DFT results

* WTaS4 (P-3m1): PBE+D3(BJ) atomic volume 18.1 Å3/atom
* perovskite KTaO3, under biaxial strain of -3.6% in the (001) plane, other dimensions fixed: PBEsol calculated smallest valence-to-conduction band gap at the same k-point 2.738 eV; vs expt.: unstrained KTaO3 (Pm-3m): smallest direct gap = 4.15 eV (295 K, spectroscopic ellipsometry)
* W3MoO8 (P-6m2): PBEsol (remark: doubtful) average ε_∞ 8.929, orientationally averaged refractive index in the long-wavelength limit 2.988
* BaCu2As2 (C2/m): PBE calculated density 6.540 g/cm^3, mean nearest-neighbour distance 2.655 Å, unit cell dimension a 12.14 Å, cell parameter along the b axis 4.280 Å, c 4.328 Å, conventional unit cell angle β 110.7 °
* Co4B3 (C2/c), +3% equibiaxial strain in (100): PBEsol net magnetic moment μ 0.17 μB per atom
* Cs2LiGaCl6 (P4/mmm): PET-OMat-S (machine-learned potential) G_VRH 10.94 GPa, Young's modulus (Voigt–Reuss–Hill average) 27.22 GPa, c11 40.72 GPa, c12 15.01 GPa, c13 10.71 GPa, c33 18.66 GPa
* InGaS2 (P-6m2): PBE+D3(BJ) ΔE_f -0.63 eV/atom
* Zn4TeSe3 (P-43m): PBE calculated band gap 0.95 eV